Calculated properties

BiTe in Fm-3m / PBEsol / cell volume per atom: 32.6 Å^3/atom; vs experiment: volume 33.85 Å³/atom (diffraction)
AgIn₃P₂Se₂ in P-4m2 / SG4 / formation energy per atom: -0.24 eV/atom
TlOBr in Pmmn / r2SCAN+D3(BJ) / G_VRH: 15.22 GPa / polycrystalline Young's modulus (Hill): 39.23 GPa / Poisson's ratio (Voigt–Reuss–Hill average): 0.289
PbHfO3 in R3c / TASK / median optical excitation energy: 8.291 eV
C₈H₁₂S₄ in P-1, 1 GPa / rVV10 / cell volume per atom: 10.2 Å^3/atom
Mo-Ir compound MoIr₂ in P6/mmm / r2SCAN / density: 17.84 g cm⁻³ / mean nearest-neighbor separation: 2.584 Å / a-axis lattice constant: 4.353 Å / unit-cell edge length c: 2.725 Å / mean bond length between the Ir site and its 11 nearest neighbours: 2.740 Å
Al4S4BrClI2 in P1 / B3LYP / calculated band gap E_g: 3.27 eV
V-Ir-Rh compound V₃IrRh in Cmcm / PET-OMat-S (machine-learned potential) / polycrystalline transverse sound velocity: 2.551 km/s / Debye temperature derived from elastic moduli: 355.4 K
Zr₂TiS₂Se₄ in P3m1 / r2SCAN / calculated band gap E_g: 0.17 eV
Cs2TlCl3 in Immm / HSE06 / calculated band gap E_g: 5.03 eV
copper indium germanide Cu₉In₂Ge in P4/mmm, ε_biax = +2% in the (110) plane, all other strains zero / HSE06 / calculated band gap E_g: 0.00 eV
Mn-Ir-Cu-Al compound MnIr₄CuAl₂ in P4/mmm, same cell size and shape as MnIr₄CuGa₂ / r2SCAN (remark: doubtful) / net spin moment: 0.00 μB/atom